Simulation summary

According to DFT-r2SCAN, FeIr3 (space group Pmmm) has a cell volume per atom of 13.8 Å3/atom.

According to r²SCAN+rVV10, Li2ZnSe2 (space group P3m1) has a cell volume per atom of 18.8 Å3/atom.

At the DFT-r2SCAN level, tetragonal CoPd5Cu2 intermetallic (space group I4/mmm) shows a cell volume per atom of 13.8 Å3/atom.

According to r²SCAN+U, SrZnCo(PO4)2 (space group P-1) has a cell volume per atom of 11.9 Å3/atom.

According to DFT-r2SCAN, hexagonal MnGa2Al6 intermetallic (space group P-62m) has a cell volume per atom of 15.6 Å3/atom.

According to DFT-r2SCAN, Pd2MnGa (space group I4/mmm) has a cell volume per atom of 14.6 Å3/atom.

At the DFT-r2SCAN level, cubic YScNi4 intermetallic (space group F-43m) shows a cell volume per atom of 14.2 Å3/atom.

According to r²SCAN+U, orthorhombic sodium cobalt fluoride (Na5CoF8) (space group Cmmm) has a cell volume per atom of 13.9 Å3/atom.

At the DFT-r2SCAN level, tetragonal titanium tantalum boride (TiTa2B2) (space group P4/mbm) shows a cell volume per atom of 12.2 Å3/atom.

At the DFT-r2SCAN level, hexagonal SrMg3Zn2 intermetallic (space group P6/mmm) shows a cell volume per atom of 23.6 Å3/atom.

At the DFT-r2SCAN level, orthorhombic ScCuGa2 intermetallic (space group Cmcm) shows a cell volume per atom of 15.9 Å3/atom.

According to DFT-r2SCAN, tetragonal TiW6Cr intermetallic (space group P4/mmm) has a cell volume per atom of 15.3 Å3/atom.

At the DFT-r2SCAN level, monoclinic strontium zinc molybdenum oxide (Sr2ZnMoO6) (space group C2/m) shows a cell volume per atom of 12.4 Å3/atom. Experiment gives Sr2ZnMoO6 (I4/m) a volume of 12.46 Å³/atom (diffraction).

According to DFT-r2SCAN, BaSr4Pd (space group C2/c) has a cell volume per atom of 49.5 Å3/atom.

According to DFT-r2SCAN, Sc6FeSn2 (space group P-62m) has a cell volume per atom of 22.5 Å3/atom.

At the DFT-r2SCAN level, tetragonal CoPt5Cu4 intermetallic (space group P4/mmm) shows a cell volume per atom of 13.5 Å3/atom.

According to DFT-r2SCAN, cubic HoNi4Cd intermetallic (space group F-43m) has a cell volume per atom of 13.9 Å3/atom.

According to r²SCAN+rVV10, monoclinic KHF (space group C2/m) has a cell volume per atom of 16.8 Å3/atom.

According to DFT-r2SCAN, rhombohedral V11W2 intermetallic (space group R-3m) has a cell volume per atom of 13.9 Å3/atom.

According to r²SCAN+rVV10, monoclinic mercury chromium tantalum selenide (Hg2CrTa2Se6) (space group C2/m) has a cell volume per atom of 25.6 Å3/atom.

At the DFT-r2SCAN level, DyCu2Si2 (space group I4/mmm) shows a cell volume per atom of 15.5 Å3/atom.

According to DFT-r2SCAN, orthorhombic lanthanum indium sulfide (LaIn2S4) (space group Cmcm) has a cell volume per atom of 23.3 Å3/atom.

At the r²SCAN+rVV10 level, triclinic C5H5BF3NO (space group P-1) shows a cell volume per atom of 9.5 Å3/atom. In the lab, C5H5BF3NO (P-1) shows a volume of 10.15 Å³/atom (93 K, diffraction).

At the DFT-r2SCAN level, tetragonal scandium manganese cobalt carbide (ScMnCoC2) (space group I-4m2) shows a cell volume per atom of 10.3 Å3/atom.

According to DFT-r2SCAN, Ca6N3HI2 (space group P-3m1) has a cell volume per atom of 20.5 Å3/atom.

According to DFT-r2SCAN, monoclinic magnesium platinum silicide (Mg2PtSi2) (space group C2/m) has a cell volume per atom of 17.1 Å3/atom.

At the DFT-r2SCAN level, Sr2Pt3Ga5 (space group Ibam) shows a cell volume per atom of 19.6 Å3/atom.

At the r²SCAN+U level, monoclinic Li2NiP4O12 (space group Cc) shows a cell volume per atom of 12.8 Å3/atom.

At the DFT-r2SCAN level, monoclinic Ca3Ag(CO3)4 (space group C2) shows a cell volume per atom of 12.6 Å3/atom.

According to DFT-r2SCAN, tetragonal Ca2Zn5Al3 intermetallic (space group P-4m2) has a cell volume per atom of 19.3 Å3/atom.

At the DFT-r2SCAN level, cubic TiNiCuGa intermetallic (space group F-43m) shows a cell volume per atom of 12.8 Å3/atom.

At the DFT-r2SCAN level, BaAgIn2Sn (space group I4mm) shows a cell volume per atom of 28.5 Å3/atom.